compound; space group; case; experimental value; theory; remark; formation enthalpy [eV/atom]
anatase HfO2; -; -; HfO2 (phase not stated): formation enthalpy = -1145 kJ/mol (298 K); DFT-PBEsol; doubtful: it includes the strain energy of another functional's geometry; -3.5
FeNbSe4; P-6m2, #187; -; -; DFT (LDA); doubtful: it includes the strain energy of another functional's geometry; -0.6
SrAl2HfO6; I-42m, #121; -; -; DFT-r2SCAN; -; -3.3
Zr6BSnSi; P-62m, #189; -; -; DFT-PBEsol; -; -0.6
CoAgO4; Amm2, #38; -; -; rev-vdW-DF2; -; -0.3
Bi3Ta3Te4Se2; P3m1, #156; -; -; optB88-vdW; doubtful: it includes the strain energy of another functional's geometry; 0.0
CdZnO2; P4/mmm, #123; -; -; DFT-PBE; -; -1.1
CuInO2; P4mm, #99; -; -; SevenNet-0 (machine-learned potential); doubtful: it includes the strain energy of another functional's geometry; -0.8
SnSbF; P-6m2, #187; -; -; PET-MAD-S 1.6 (machine-learned potential); -; -0.7
TlGaSTe; Fmmm, #69; -; -; optB88-vdW; -; -0.2
InAuS3; C2/c, #15; -; -; DFT-r2SCAN; -; -0.4
NbCo2Al; P4/mmm, #123; -; -; DFT-PBEsol; -; -0.4
GeSc2SeTe3; Imm2, #44; -; -; AM05; -; -0.9
Ba2LaTaO6; C2/m, #12; -; -; revPBE; doubtful: it includes the strain energy of another functional's geometry; -2.9
V2SSeTe2; P3m1; -; -; PBE+D3(BJ); -; -0.5
Rh2AgCu3; Pm, #6; -; -; DFT (LDA); doubtful: it includes the strain energy of another functional's geometry; 0.1
Eu4MgSi2N6; Fddd; -; -; PBE+U; -; -1.2
Ba3HfSn2O9; P4/mmm; -; -; DFT-PBE; -; -2.6
Ta4CN3; Cmmm, #65; -; -; MACE-MPA-0 (machine-learned potential); -; -0.9
SnSi3Ge4; Pm; -; -; DFT-PBEsol; doubtful: it includes the strain energy of another functional's geometry; 0.1
Al4B2N3P3; P3m1, #156; -; -; rev-vdW-DF2; -; -0.5
NbGe2; I4/mmm, #139; -; NbGe2 (P6222): formation enthalpy = -20.8 kcal/mol, or -0.301 eV/atom (298 K); DFT-PBEsol; -; -0.4
BaAl2TiO6; P4/mmm, #123; -; -; DFT-r2SCAN; -; -2.8
Gd2Fe7P4; Pmn21, #31; -; -; PBE+U; -; -0.7
Cu2V4O11; C2/m, #12; -; -; LAK; doubtful: it includes the strain energy of another functional's geometry; -2.3
LiTaO3; Cmcm, #63; -; LiTaO3 (rhombohedral, R3c): formation enthalpy = -1416 kJ/mol (powder, 298 K, oxide melt solution calorimetry with thermochemical cycle); RPBE; doubtful: it includes the strain energy of another functional's geometry; -2.4
Cu7Al2Ga2; P-6m2, #187; -; -; DFT-PBE; -; -0.1
NaGe5; P-421m, #113; -; -; DFT-r2SCAN; -; 0.0
AgAuCu2In8; P422, #89; -; -; DFT-PBEsol; -; -0.1
Cd5Mg2S7; R3m, #160; -; -; DFT-r2SCAN; doubtful: it includes the strain energy of another functional's geometry; -1.0
MoP; P63/mmc, #194; started as NiAs type; -; DFT-PBEsol; -; -0.7
BiGe2InTe5; P3m1, #156; -; -; rev-vdW-DF2; -; -0.2